At the DFT (PBEsol) level, BaCuSn (space group C2/m) shows a lattice constant a of 13.06 Å, a lattice constant b of 4.373 Å, a lattice constant c of 6.067 Å, a density of 6.242 g/cm³, a mean distance to the nearest neighbour of 2.756 Å and a β of the conventional cell of 101.0 °.
According to DFT (r2SCAN), ZnLa$_2$Mg (space group P4/mmm, No. 123) has a lattice constant a of 3.836 Å, a lattice constant c of 7.843 Å, a density of 5.287 g/cm³, a mean distance to the nearest neighbour of 3.288 Å and a shortest distance between two atoms of 3.224 Å.
At the DFT (r2SCAN) level, a Lu dopant on an Y site (LuY) in Cu$_2$Y$_2$Mg (space group P4/mbm, No. 127) (12.5% Lu) shows a lattice constant a of 7.649 Å, a lattice constant c of 3.651 Å, a mean distance from the doped site to its 6 nearest neighbours of 2.866 Å and a change in volume per atom of -0.877 %.
At the DFT (r2SCAN) level, FeNaS$_2$O$_8$ (space group C2/m, No. 12) (remark: not the ground state) shows a lattice constant a of 8.020 Å and a lattice constant b of 5.202 Å. Measurements on FeNaS2O8 (C2/m) find a = 8.02, b = 5.14, c = 7.18 Å (on the paper's own axes).
According to DFT (r2SCAN), a La dopant on a Sr site (LaSr) in Sn$_4$Zn$_3$CaSr$_2$ (space group C222, No. 21) (1 in 6) has a lattice constant a of 6.662 Å, a lattice constant b of 6.680 Å, a lattice constant c of 11.93 Å, a mean distance from the doped site to its 16 nearest neighbours of 3.684 Å and a change in volume per atom of -0.619 %.
According to DFT (r2SCAN), LaSe$_2$ (space group P2$_1$/c, No. 14) has a lattice constant a of 8.621 Å, a lattice constant b of 4.289 Å and a lattice constant c of 8.564 Å.
According to DFT (PBEsol), a Cr dopant on a Mn site (CrMn) in Ga$_2$Pt$_2$FeMnTi$_2$ (space group P$\bar{4}$m2, No. 115) (1 in 4) has a lattice constant a of 4.240 Å, a lattice constant c of 6.013 Å, a mean distance from the doped site to its 8 nearest neighbours of 2.602 Å and a change in volume per atom of 0.138 %.
At the DFT (r2SCAN) level, Cd substituting for Ca in SrCa3Rh (space group R-3m) (1 in 21) shows a lattice constant a of 7.976 Å, a lattice constant c of 9.718 Å, a mean distance from the doped site to its 2 nearest neighbours of 2.698 Å and a change in volume per atom of -1.519 %.
At the DFT (r2SCAN) level, Al$_5$Ir$_4$Ta (space group P4/mmm, No. 123) shows a lattice constant a of 2.955 Å, a lattice constant c of 16.06 Å, a density of 12.84 g/cm³, a mean distance to the nearest neighbour of 2.608 Å and a shortest distance between two atoms of 2.577 Å.
According to DFT (r2SCAN), RhFeSrAs$_2$ (space group I$\bar{4}$m2, No. 119) has a lattice constant a of 3.992 Å, a lattice constant c of 12.00 Å, a density of 6.878 g/cm³, a mean distance to the nearest neighbour of 2.560 Å and a shortest distance between two atoms of 2.374 Å.
According to DFT (r2SCAN), Sn$_3$Ge$_4$ (space group Cm, No. 8) has a lattice constant a of 7.432 Å, a lattice constant b of 4.291 Å and a lattice constant c of 24.73 Å.
At the DFT (r2SCAN) level, Be$_2$LiNaAs$_2$ (space group P$\bar{3}$m1, No. 164) shows a lattice constant a of 3.787 Å and a lattice constant c of 8.245 Å.